DFT results

When BaPd3Ga2 in P6/mmm is calculated with MACE-MPA-0 (machine-learned potential), the volume is 20 Å³/atom. We ran BEEF-vdW on PdCu5 in P-62m, No. 189 (at the lattice parameters of PdZn5) and found that its density of states within about 0.2 eV of the Fermi level is 0.372 states/eV per atom. We ran PBEsol on Sr5Ga in P4/mmm (on the lattice of Ca5Ga) and found that its calculated band gap is 0.0 eV. When SiO2 in P2_1/c, No. 14 is calculated with r²SCAN+D3(BJ)-ATM, the static dielectric constant is 4. Experimentally, SiO2 (amorphous, vitreous silica) has a static permittivity of 3.8 (293 K). We ran optB86b-vdW on Ti2AlC in R3m, No. 160 and found that its density of states within about 0.4 eV of the Fermi level is 0.443 states/eV per atom. When MgLaNi2P2 in P-3m1 (-1.5% biaxial strain in the (11-20) plane) is calculated with r²SCAN, the density of states within about 0.2 eV of the Fermi level is 0.455 states/eV per atom, the energy relative to the unstrained cell is 4.796 meV/atom and the mean in-plane stress, positive in tension is -3.372 GPa. We ran PET-OMat-S (machine-learned potential) on Ag2PbS2Te in Imm2, No. 44 and found that its bulk modulus is 41 GPa. When TiSi2C3 in P3m1 (-0.5% biaxial strain in the (10-10) plane) is calculated with PBEsol (remark: without LO-TO splitting), the highest zone-center phonon frequency is 826 cm-1. When Ti5WGa2 in I4/mmm, No. 139 is calculated with PBEsol (remark: doubtful: the average over energy may be far from the value at the Fermi level itself, and can even change the other way), the density of states within about 0.2 eV of the Fermi level is 1.159 states/eV per atom. We ran PBEsol on PtNiCuAl3 in P4mm, No. 99 and found that its density of states within about 0.2 eV of the Fermi level is 0.302 states/eV per atom, its shear modulus (Hill average) is 55.19 GPa, its Young's modulus (Hill average) is 149.0 GPa, its elastic constant C11 is 189.8 GPa, its elastic constant C12 is 150.1 GPa and its elastic constant C13 is 152.2 GPa. When CaAu2Ge2 in I4/mmm, No. 139 is calculated with PET-OMat-S (machine-learned potential), the volume is 21 Å³/atom. Experiment gives CaAu2Ge2 (I4/mmm) a volume of 20.08 Å³/atom (diffraction). We ran HSEsol on TaW3Mo4 in Pmm2, No. 25 and found that its calculated band gap is 0.0 eV. When Rb2AuCuTe2 in C2/m, No. 12 is calculated with HSE06, the lowest optical phonon at the zone centre (negative if imaginary) is 15.30 cm⁻¹. We ran PBEsol on Ca2LaTaO6 in C2/m (+2.25% shear strain between [100] and [010]) and found that its energy relative to the unstrained cell is 0.444 meV/atom and its shear stress is 0.449 GPa. When CsTcF6 in Fm-3m, No. 225 is calculated with PBEsol, the volume is 28 Å³/atom. We ran LDA on Ga2SeTe2 in Imm2 (remark: without LO-TO splitting) and found that its highest zone-center phonon frequency is 265 cm-1. When Sn4SSe2Te in C2/m, No. 12 is calculated with r²SCAN, the density is 5.929 g/cm³, the mean distance to the nearest neighbour is 2.967 Å, the lattice constant a is 14.29 Å, the lattice constant b is 4.283 Å, the lattice constant c is 7.347 Å and the β of the conventional cell is 99.27 °. We ran HSE06 on SrRuO3 in I4/mcm (-0.5% biaxial strain in the (110) plane) and found that its volume is 12 Å³/atom. Measurements on unstrained SrRuO3 (Pnma) find a volume of 12.08 Å³/atom (diffraction). We ran r²SCAN on SnPbCd2SeTe3 in Pm (remark: doubtful) and found that its static dielectric constant is 19. We ran HSE06 on CaPdCoP2 in F222, No. 22 and found that its volume is 16 Å³/atom. When MgZn4Se4Te in Imm2, No. 44 is calculated with r²SCAN, the lowest optical phonon at the zone centre (negative if imaginary) is 45.24 cm⁻¹, the mean electronic relative permittivity is 6.203 and the long-wavelength refractive index (mean over directions) is 2.491. When Li2PbGeS3Se in Cm is calculated with r²SCAN, the calculated band gap is 2.3 eV. We ran BLYP on AlInPSb in Cm and found that its calculated band gap is 0.6 eV. We ran r²SCAN on Ti2InC MAX phase (under uniaxial strain of -0.75% in the [0001] direction) and found that its lowest optical phonon at the zone centre (negative if imaginary) is 68.76 cm⁻¹. When MgCd3Zn2Se6 in P3m1 (+2.4% biaxial strain in the (11-20) plane) is calculated with HSE06 (remark: without LO-TO splitting), the highest zone-center phonon frequency is 297 cm-1. When TiCoGe in P-62m, No. 189 (under uniaxial strain of -2.4% in the [11-20] direction) is calculated with r²SCAN, the lattice constant c is 3.732 Å, the density is 7.412 g/cm³, the mean distance to the nearest neighbour is 2.435 Å, the shortest distance from Co to its first shell of neighbours is 2.347 Å, the longest distance from Co to its first shell of neighbours is 2.987 Å and the mean transverse strain is 0.744 %. As measured, unstrained TiCoGe (Fe2P type, hexagonal, P-62m) has a = 6.222, c = 3.727 Å (X-ray diffraction). We ran optB88-vdW on InGa2B2As5 in Imm2, No. 44 and found that its mean electron effective mass is 0.21 m_e. We ran PBEsol on Rb2SnHg2Te4 in C2/m (remark: doubtful: the gap is so narrow that the bands may be inverted) and found that its hole mass (harmonic mean over directions) is 0.651 m_e. We ran HSE06 on MoRu2 in C2/c (on the lattice of MoNi2) and found that its calculated band gap is 0.0 eV. We ran HSE12s on LaRuZnB2 in I-4m2, No. 119 and found that its calculated band gap is 0.0 eV. When Zn4HgSTe4 in R3m, No. 160 is calculated with HSE12, the calculated band gap is 0.9 eV. When Li7TaO6 in R3, No. 146 ((11-20) plane strained biaxially by -1.5%) is calculated with SCAN+rVV10, the calculated band gap is 4.9 eV.